Calculated properties

francium yttrium selenide (FrYSe<sub>2</sub>) (No. 166), uniaxial strain ∥ [11-20]: +1.6%, transverse dimensions constant / DFT-HSE06 / average nearest-neighbour interatomic distance: 3.090 Å / shortest bond length from Fr to its first coordination sphere: 3.659 Å / distance from Fr to its farthest first-shell neighbor: 3.683 Å
La<sub>4</sub>Se<sub>3</sub>O<sub>4</sub> (No. 38) / DFT (LDA) / calculated direct band gap: 1.169 eV [measured: band gap 1.9 eV (powder, diffuse reflectance)]
manganese chromium aluminum boride (MnCrAlB<sub>2</sub>) (No. 12) / DFT-PBEsol / average nearest-neighbor distance around Mn (CN = 6): 2.144 Å / average nearest-neighbor distance around Cr (CN = 6): 2.143 Å
SrCdCu4O6 (Pmm2), +2.4% biaxial strain in the (001) plane / DFT-PBEsol / DOS near E<sub>F</sub> (about ±0.4 eV): 0.308 states/eV per atom / strain energy per atom: 9.699 meV per atom / mean in-plane stress σ<sub>∥</sub> (positive = tensile): 5.320 GPa
WSTe (No. 160), under 1.5 GPa pressure / RS-DDH / calculated direct band gap: 1.893 eV
copper indium diselenide (CuInSe<sub>2</sub>) (No. 6), under 0.5 GPa pressure / r2SCAN0 / calculated energy band gap: 1.76 eV [measured: CuInSe2 (tetragonal, I-42d) at ambient pressure: band gap 1.01 eV (direct)]
indium gallium antimonide (In<sub>3</sub>GaSb<sub>4</sub>) (No. 121) / SCAN (remark: doubtful: it includes the strain energy of another functional's geometry) / enthalpy of formation: -0.17 eV atom⁻¹
CdHg<sub>2</sub>In<sub>3</sub>Sb<sub>3</sub>S<sub>3</sub> (No. 8) / DFT-HSE06 / calculated energy band gap: 0.36 eV
Ti<sub>4</sub>CN<sub>3</sub> (No. 47) / DFT-r2SCAN / enthalpy of formation: -1.75 eV atom⁻¹
strontium aluminum carbide (SrAl<sub>2</sub>C<sub>2</sub>) (No. 164) / TASK / electron effective mass: 0.35 m₀
Al<sub>3</sub>NP<sub>2</sub> (No. 156), biaxial ε<sub>∥</sub> = -3%, (0001) plane / DFT-HSE06 / calculated energy band gap: 0.65 eV
Rb<sub>2</sub>SeF<sub>4</sub>Br<sub>2</sub> (No. 139) / SevenNet-l3i5 (machine-learned potential) (remark: without LO-TO splitting) / highest phonon wavenumber at q = 0 (without LO–TO splitting): 440 cm-1
SrMnCuP2 (I-4m2) / DFT-HSE06 (remark: not the ground state; doubtful) / minimum optical phonon frequency ω<sub>min</sub> at the Γ point (imaginary modes negative): 97.23 cm-1
ZrTiPdPtSi<sub>2</sub> (No. 24) / DFT-PBEsol / reciprocal of the direction-averaged inverse hole effective mass: 0.690 m₀ / isotropic shear modulus μ (Hill approximation): 66.22 GPa / VRH Young's modulus: 175.0 GPa / maximum zone-centre vibrational frequency of the computational cell: 345.4 cm-1 / alloy formation enthalpy from the P-4m2 parent compounds ZrTiPt<sub>2</sub>Si<sub>2</sub> and ZrTiPd<sub>2</sub>Si<sub>2</sub>: 0.417 meV per atom / ν<sub>H</sub>: 0.321
iron arsenic sulfide (FeAsS) (No. 14), under 4.5 GPa pressure / PET-OMAD-S (machine-learned potential) / volume: 13.5 A^3/atom [measured: FeAsS (P21/c) at ambient pressure: volume 14.62 Å³/atom (diffraction)]
lanthanum manganese zinc nitride (La<sub>6</sub>MnZnN<sub>2</sub>) (No. 139), biaxial ε<sub>∥</sub> = +2.4%, (110) plane / DFT-HSE06 / calculated energy band gap: 0.00 eV